First-principles data

- monoclinic Li2MnO3, +0.8% uniaxial strain along [010]: LDA computed band-gap energy 1.49 eV; vs experiment: unstrained Li2MnO3 (C2/m): optical gap 2.03 eV (roughly, at an unstated temperature, from the optical absorption edge)